Simulation summary

At the PBEsol level, gallium in Cmce, #64 (-2.4% equibiaxial strain in (001)) shows an average volume per atom of 18.8 Å3/atom. Experiment gives unstrained Ga (Cmce) a volume of 19.59 Å³/atom (diffraction).
According to PET-OMat-S (machine-learned potential), CaLa₂FeO₆ in R3̄, #148 (+0.5% uniaxial strain parallel to [0001]) has an average volume per atom of 13.4 Å3/atom.
According to optB88-vdW, AlGaSb₂ in P3m1, #156 has an average volume per atom of 29.8 Å3/atom.
At the PBE level, GaIn₃N₄ in P4̄3m, #215 shows an average volume per atom of 14.9 Å3/atom.
At the PBE level, Sn₅STe₄ in I4/mmm, #139 shows an average volume per atom of 31.4 Å3/atom.
According to PBEsol, RuPd₂Ni₃Si₃ in Amm2, #38 has an average volume per atom of 12.2 Å3/atom.
According to PBEsol, InAlN₂ in P3m1, #156 (+1.5% uniaxial strain parallel to [0001]) has an average volume per atom of 13.0 Å3/atom.
According to PET-OMat-S (machine-learned potential), Zr₂TiTaSi₄ in Pmm2, #25 has an average volume per atom of 16.9 Å3/atom.